{"formula": "MgZnSi₂P₄", "sg": "No. 82", "xc": "HSE", "calculated minimum direct band gap [eV]": 1.99}
{"formula": "indium monotelluride (InTe)", "sg": "No. 12", "xc": "HSE06+D3", "calculated minimum direct band gap [eV]": 1.30, "calculated electronic band gap E_g with SOC included [eV]": 1.18, "theoretical density [g/cc]": 6.11, "energy relative to competing phases [meV per atom]": -20, "expt.": "InTe (I4/mcm): band gap = 0.22 eV (polycrystal, optical absorption); InTe (tetragonal, I4/mcm): density = 6.29 g/cm³"}
{"formula": "SiO2", "sg": "Pm-3m", "xc": "HSE", "calculated minimum direct band gap [eV]": 7.37, "expt.": "SiO2 (P42/mnm): optical gap = 8.75 eV (single crystal, 290 K, optical absorption threshold)"}
{"formula": "potassium trivanadate (KV₃O₈)", "sg": "No. 11", "xc": "HSE", "calculated minimum direct band gap [eV]": 3.64, "expt.": "smallest direct gap = 2.23 eV (powder, diffuse reflectance)"}
{"formula": "VSb₂I₂", "sg": "No. 164", "xc": "HSE", "calculated minimum direct band gap [eV]": 1.75}
{"formula": "sodium tantalum telluride NaTaTe₂", "sg": "No. 194", "xc": "HSE", "calculated minimum direct band gap [eV]": 1.12, "calculated electronic band gap E_g with SOC included [eV]": 0.53}
{"formula": "barium bismuth oxide Ba₇Bi₇O₁₈", "sg": "No. 148", "xc": "r2SCAN+U", "calculated minimum direct band gap [eV]": 1.27}
{"formula": "barium bismuth tantalum oxide Ba₂BiTaO₆", "sg": "No. 148", "xc": "HSE", "calculated minimum direct band gap [eV]": 3.64, "calculated electronic band gap E_g with SOC included [eV]": 2.98, "theoretical density [g/cc]": 8.05, "expt.": "Ba2BiTaO6 (R-3): band gap = 3.2 eV (film, 40 nm, optical absorption)"}
{"formula": "Ta2VO6", "sg": "P42/mnm", "xc": "HSE", "calculated minimum direct band gap [eV]": 1.46, "calculated electronic band gap E_g with SOC included [eV]": 1.45}
{"formula": "Ba₄Ag₂As₂SeS", "sg": "No. 164", "xc": "HSE", "calculated minimum direct band gap [eV]": 1.28}
{"formula": "KS9", "sg": "C2/c", "xc": "HSE", "calculated minimum direct band gap [eV]": 2.83}
{"formula": "bismuth ruthenium selenide BiRuSe", "sg": "No. 14", "xc": "HSE", "calculated minimum direct band gap [eV]": 1.01, "calculated electronic band gap E_g with SOC included [eV]": 0.80}
{"formula": "Li₂CuSiS₄", "sg": "No. 31", "xc": "HSE", "calculated minimum direct band gap [eV]": 1.27}
{"formula": "gallium vanadate (GaVO₄)", "sg": "No. 63", "xc": "HSE", "calculated minimum direct band gap [eV]": 4.99, "theoretical density [g/cc]": 4.44, "energy relative to competing phases [meV per atom]": 9}
{"formula": "PdPt3As5P3", "sg": "R3", "xc": "HSE", "calculated minimum direct band gap [eV]": 1.06, "calculated electronic band gap E_g with SOC included [eV]": 0.37}
{"formula": "TiSi₆(BH₄)₄F₂₄", "sg": "No. 5", "xc": "HSE", "calculated minimum direct band gap [eV]": 4.89}
{"formula": "potassium calcium osmium oxide K₂CaOsO₆", "sg": "No. 225", "xc": "HSE", "calculated minimum direct band gap [eV]": 2.09}
{"formula": "lead(II) bromide (PbBr₂)", "sg": "No. 29", "xc": "HSE06+D3", "calculated minimum direct band gap [eV]": 3.61, "calculated electronic band gap E_g with SOC included [eV]": 2.67, "theoretical density [g/cc]": 6.35, "energy relative to competing phases [meV per atom]": 17, "expt.": "PbBr2 (Pnma): optical gap = 3.93 eV (8 K, two-photon excitation spectroscopy), band gap = 4.1 eV (8 K, two-photon excitation spectroscopy), density = 6.66 g/cm³ (given as specific gravity)"}
{"formula": "CALGO (CaGdAlO₄)", "sg": "No. 107", "xc": "HSE", "calculated minimum direct band gap [eV]": 4.98, "expt.": "CaGdAlO4 (I4/mmm): band gap = 4.5 eV (single crystal)"}
{"formula": "potassium magnesium indium oxide KMg₂InO₄", "sg": "No. 10", "xc": "HSE", "calculated minimum direct band gap [eV]": 4.31}
{"formula": "DyPdSb", "sg": "F-43m", "xc": "r2SCANh", "remark": "4f levels left out", "calculated minimum direct band gap [eV]": 1.46, "calculated electronic band gap E_g with SOC included [eV]": 0.53}
{"formula": "GeMo3O8", "sg": "P63mc", "xc": "HSE", "calculated minimum direct band gap [eV]": 3.14, "calculated electronic band gap E_g with SOC included [eV]": 3.13, "theoretical density [g/cc]": 5.90}
{"formula": "stannite Cu2HgSnSe4", "sg": "I-42m", "xc": "HSE", "calculated minimum direct band gap [eV]": 0.30, "calculated electronic band gap E_g with SOC included [eV]": 0.22, "expt.": "band gap = 0.17 eV (tetragonal), band gap = 0.17 eV (stannite, 300 K, direct)"}
{"formula": "GdAsO4", "sg": "I41/amd", "xc": "HSE", "calculated minimum direct band gap [eV]": 6.06}
{"formula": "cesium protactinium oxide CsPaO₃", "sg": "No. 221", "xc": "GGA-PBEsol", "calculated minimum direct band gap [eV]": 3.05}
{"formula": "lanthanum phosphate (LaPO₄)", "sg": "No. 14", "xc": "HSE", "calculated minimum direct band gap [eV]": 7.61, "calculated electronic band gap E_g with SOC included [eV]": 7.49, "expt.": "band gap = 8.7 eV"}
{"formula": "aluminum tungsten oxide Al₂WO₆", "sg": "No. 136", "xc": "HSE", "calculated minimum direct band gap [eV]": 3.05}
{"formula": "hafnia (HfO₂)", "sg": "No. 148", "xc": "HSE", "calculated minimum direct band gap [eV]": 6.17, "expt.": "HfO2 (monoclinic, P21/c): smallest direct gap = 5.61 eV (powder, 300 K, diffuse reflectance)"}
{"formula": "Mg₂TeSe", "sg": "No. 122", "xc": "HSE", "calculated minimum direct band gap [eV]": 3.22}
{"formula": "CuGa₄As₃S₂", "sg": "No. 119", "xc": "HSE", "calculated minimum direct band gap [eV]": 1.17, "calculated electronic band gap E_g with SOC included [eV]": 1.12}
{"formula": "SrCa₃N₂F₂", "sg": "No. 166", "xc": "HSE", "calculated minimum direct band gap [eV]": 2.74, "calculated electronic band gap E_g with SOC included [eV]": 2.72, "theoretical density [g/cc]": 3.45, "energy relative to competing phases [meV per atom]": 24}
{"formula": "bismuth magnesium aluminum telluride BiMg₃Al₅Te₉", "sg": "No. 1", "xc": "HSE", "calculated minimum direct band gap [eV]": 2.61, "calculated electronic band gap E_g with SOC included [eV]": 2.29}